SnZr2WTe8 (P3m1) by optB88-vdW -> volume 31.5 Å³/atom
ScInAl2O6 (R3), +1% biaxial strain in the (11-20) plane by MACE-MPA-0 (machine-learned potential) -> energy relative to the unstrained cell 1.876 meV/atom, mean in-plane stress, positive in tension 2.874 GPa
Sn3SeTe2 (P-3m1) by PET-OMat-S (machine-learned potential) -> volume 31.1 Å³/atom
InBi (P4/nmm) by SevenNet-l3i5 (machine-learned potential) -> volume 31.4 Å³/atom; vs lab value: volume 29.88 Å³/atom (diffraction)
La2WO6 (I-42m), +2% biaxial strain in the (001) plane by HSE06@PBE -> computed smallest direct gap 6.055 eV
LuInN2 (P3m1), on the lattice of ScInN2 by LDA -> lowest optical phonon at the zone centre (negative if imaginary) 84.80 cm⁻¹, mean electronic relative permittivity 6.608, long-wavelength refractive index (mean over directions) 2.571
ordered Sn1.5Si0.5Pb (Cm) by GGA-PBEsol -> formation energy 0.19 eV/atom
NiAgAl2 (R3m) by GGA-PBE -> formation energy -0.08 eV/atom
ordered Mg0.375Zn0.625O (Pm), Pm chemical order, 42% hetero-pairs by RPBE (remark: doubtful: it includes the strain energy of another functional's geometry) -> formation energy -1.69 eV/atom
Pt2Pb7Sn (Cm) by PET-OMAD-S (machine-learned potential) (remark: without LO-TO splitting) -> highest zone-center phonon frequency 130 cm-1
Tl2BiSbS4 (C2/m), sheared by +1.5% between the [100] and [010] axes by PET-OMAD-S (machine-learned potential) -> energy relative to the unstrained cell 0.636 meV/atom, shear stress 0.530 GPa
Ru2Pt (P-62m) by vdW-DF (remark: doubtful: it includes the strain energy of another functional's geometry) -> formation energy 0.14 eV/atom
Hf2Ni2Sn (P4/mbm) by GGA-PBE -> density of states within about 0.2 eV of the Fermi level 0.430 states/eV per atom
Ru3Co2Cu (Pm) by GGA-PBE -> lattice constant a 4.481 Å, lattice constant b 2.633 Å, lattice constant c 6.424 Å, density 10.62 g/cm³, mean distance to the nearest neighbour 2.523 Å, β of the conventional cell 90.30 °
Al4Sb3P (P-43m) by GGA-PBEsol -> computed smallest direct gap 0.870 eV
In4GaNAs4 (I-4m2) by GGA-PBEsol -> density 5.808 g/cm³, mean distance to the nearest neighbour 2.461 Å, lattice constant a 4.102 Å, lattice constant c 28.64 Å, mean distance from the N site to its 4 nearest neighbours 2.282 Å
Na2CoNiO3 (C2/c) by PBE+U -> net magnetic moment 0.00 μB/atom
SnHfO4 (Pnc2), same cell size and shape as SnGeO4 by GGA-PBEsol -> lowest optical phonon at the zone centre (negative if imaginary) -73.09 cm⁻¹, mean electronic relative permittivity 4.534, long-wavelength refractive index (mean over directions) 2.129
RbZrFeAs2 (I-4m2), spins alternating (110) planes by LDA (remark: doubtful: it includes the strain energy of another functional's geometry) -> energy relative to the ferromagnetic start 55.85 meV per Fe atom
ordered Si0.75Sn0.25 (P-4m2) by MACE-MPA-0 (machine-learned potential) -> volume 24.0 Å³/atom
CaMnBi2 (P4/nmm), sheared by +1.5% between the [110] and [001] axes by GGA-PBEsol (remark: not the ground state) -> density of states within about 0.2 eV of the Fermi level 0.680 states/eV per atom, spin polarisation near the Fermi level -18.25 %, largest spin moment on one atom 3.653 μB; vs lab value: CaMnBi2 (P4/nmm): ordered moment 3.73 μB (for Mn, at 10 K, by neutron diffraction, on a powder)
ordered Ta0.5Nb0.5N (Amm2) by r²SCAN -> density of states within about 0.4 eV of the Fermi level 0.158 states/eV per atom
Ga2HfZrP4F2 (Imm2), at a pressure of 4 GPa by PBE0 -> computed smallest direct gap 1.006 eV
HfZrTiSe6 (P3m1) by SCAN (remark: doubtful) -> density of states within about 0.2 eV of the Fermi level 0.387 states/eV per atom
HfVO4 (P21/c) by GGA-PBE -> largest spin moment on one atom 0.999 μB
orthorhombic MgSiN2 (Pna21), ε_[010] = +2.4%, uniaxial by PBE+D3(BJ) -> energy relative to the unstrained cell 3.942 meV/atom, uniaxial stress, positive in tension 4.978 GPa
IrNi7Si8 (Cm), +3% biaxial strain in the (001) plane, other dimensions held by GGA-PBEsol -> mean distance to the nearest neighbour 2.319 Å, shortest distance from Ir to its first shell of neighbours 2.371 Å, longest distance from Ir to its first shell of neighbours 2.795 Å
K4TiSe4 (P-43m) by LDA -> shear modulus (Hill average) 10.03 GPa, Young's modulus (Hill average) 26.17 GPa, elastic constant C11 44.24 GPa, elastic constant C12 11.39 GPa, elastic constant C44 7.13 GPa
In2NSb (R3m), ε_[11-20] = -1.5%, uniaxial by PET-OMat-S (machine-learned potential) -> volume 24.6 Å³/atom
LiNaO (P4/nmm), -0.8% biaxial strain parallel to (001) by WC -> energy relative to the unstrained cell 0.519 meV/atom, mean in-plane stress, positive in tension -0.954 GPa
Ni5Ge3 (C2/c), -1% biaxial strain parallel to (100) by GGA-PBEsol -> density of states within about 0.4 eV of the Fermi level 0.521 states/eV per atom, energy relative to the unstrained cell 2.255 meV/atom, mean in-plane stress, positive in tension -2.862 GPa
Ag6ZnSi (Pmm2), +1.5% biaxial strain parallel to (001) by WC -> density of states within about 0.2 eV of the Fermi level 0.240 states/eV per atom, energy relative to the unstrained cell 3.809 meV/atom, mean in-plane stress, positive in tension 2.405 GPa